Simulation summary

Cs4Na2Li2TeSe3 (space group Fmm2) was studied in HSE06, where its longest Se–X distance (X = first-shell neighbor) equals 2.908 Å.
AgCu2Pt (space group P-6m2) was studied in EAM (force field), where its isotropic shear modulus μ (Hill approximation) equals 34.93 GPa, its Hill-averaged Young's modulus equals 94.53 GPa, its stiffness matrix element C11 equals 195.9 GPa, its stiffness matrix element C12 equals 119.0 GPa, its stiffness matrix element C13 equals 57.80 GPa and its stiffness matrix element C33 equals 141.6 GPa.
Within r2SCAN+SOC, TaVGe (space group Fmmm) (constrained to the TaNbGe lattice) is found to have a DOS within ~0.2 eV of EF of 0.704 states/eV per atom.
AgTlI2 (space group I4/mcm) (at 1 GPa) was studied in r2SCAN, where its volume equals 33 Å³/atom. Experiment gives AgTlI2 (I4/mcm) at ambient pressure a volume of 33.30 Å³/atom (diffraction).
Ta3W2N5 (space group P-6m2) was studied in PBEsol, where its incompressibility equals 378 GPa.
WAu5 (space group R32) was studied in TASK (remark: doubtful: the cells may be in different spin or electronic states, so their differences needn't come from the stated change), where its DOS within ~0.2 eV of EF equals 0.722 states/eV per atom.
HfNb (space group Fd-3m) was studied in BEEF-vdW, where its lowest ω_opt(Γ) (< 0 if imaginary) equals 53.30 cm^-1.
ScNbMoGa (space group P4mm) was studied in PET-OMat-S (machine-learned potential), where its incompressibility equals 118 GPa.